BiInGa2O6 in P-3m1 | RPBE (remark: doubtful: it includes the strain energy of another functional's geometry) | E_form -1.33 eV atom⁻¹
Ag3Cu2In in P-6m2, -1.5% biaxial strain in the (0001) plane | PW91 | cell volume per atom 16.5 Å^3/atom
Sn5STe4 in I4/mmm, -0.5% biaxial strain in the (001) plane | GGA-PBE | strain along the (001) plane normal 0.050 %
SnGe2SiO8 in C2 | rigid-ion Morse (force field) | cell volume per atom 20.1 Å^3/atom
Cd2Hg2Se3Te in Pm | MACE-MPA-0 (machine-learned potential) | minimum optical phonon frequency ω_min at the Γ point (imaginary modes negative) 20.81 1/cm
Cu3SbS4 in R3m, at 1.5 GPa | PET-MAD-S 1.6 (machine-learned potential) | cell volume per atom 19.1 Å^3/atom [measured: Cu3SbS4 (I-42m) at ambient pressure: volume 19.49 Å³/atom (diffraction)]
L12 LuAl3 | PW91 (remark: doubtful) | mean Fermi velocity ⟨v_F⟩ 6.966 10⁵ m/s
FeCoNi2 in R3m, at 1.5 GPa | EAM (force field) | cell volume per atom 11.2 Å^3/atom
Hf3VC2N2 in P3m1 | GGA-PBE | density of states within about 0.2 eV of the Fermi energy 0.719 states/eV per atom
K2NiGaF7 in Imma | r2SCAN meta-GGA | maximum site-projected spin moment 1.770 Bohr magnetons
TiRuIrAl in P4mm, -1% uniaxial strain along [110] | GGA-PBE (remark: without LO-TO splitting) | ω_max(Γ) 396 1/cm
Zn4Se3S in Pm-3m | MACE-MPA-0 (machine-learned potential) | arithmetic mean of the Voigt and Reuss shear moduli 36.28 GPa | Young's modulus E in the Hill approximation 93.37 GPa | elastic constant C11 115.7 GPa | elastic constant C12 51.66 GPa | elastic constant C44 39.42 GPa | isotropic Poisson ratio (VRH) 0.287
Ga4Se3S in P3m1 | PBE+D3(BJ) (remark: doubtful) | mass density 4.768 g/cm^3 | lattice parameter c 15.76 Å
Mn3OF5 in P-1, +1.5% biaxial strain in the (001) plane | GGA-PBEsol (remark: not the ground state) | cell volume per atom 12.3 Å^3/atom
niningerite (magnesium monosulfide) | GW (G0W0 from PBE) | calculated smallest direct gap 5.203 eV
Ca2TiTaO6 in I4/m | GGA-PBE | density of states within about 0.2 eV of the Fermi energy 0.259 states/eV per atom
Hf2NbCr2N5 in R3m, -1% biaxial strain in the (0001) plane | DFT-LDA | strain along the (0001) plane normal 0.996 %
CsCl-type TiCo | GGA-PBEsol | density of states within about 0.2 eV of the Fermi energy 1.044 states/eV per atom | mean Fermi velocity ⟨v_F⟩ 3.225 10⁵ m/s | spin polarisation of the electronic states near the Fermi level 17.27 % | maximum site-projected spin moment 0.753 Bohr magnetons
ZrCr3N4 in Cmmm | GGA-PBE | magnetization M 1.02 μB per atom
Ag2PdSn in Pm, -2% uniaxial strain along [001] | GGA-PBEsol | a 5.176 Å | b lattice parameter 4.667 Å | lattice parameter c 5.665 Å | mass density 10.70 g/cm^3 | mean nearest-neighbour distance 2.805 Å | minimum first-shell coordination distance d_min of Sn 2.770 Å
arsenous iodide in R-3, -0.8% uniaxial strain along [1-100] | rev-vdW-DF2 | total energy per atom referenced to zero strain 0.262 meV atom⁻¹ | axial stress under uniaxial loading (tensile positive) -0.257 GPa
hafnium zirconate in Pc | GW (G0W0 from PBE) | calculated E_g 5.35 eV
In3AlN4 in P3m1 | DFT-LDA (remark: doubtful: it includes the strain energy of another functional's geometry) | E_form -0.47 eV atom⁻¹
K4SnS4 in P-43m | r2SCAN meta-GGA (remark: doubtful: it includes the strain energy of another functional's geometry) | E_form -1.16 eV atom⁻¹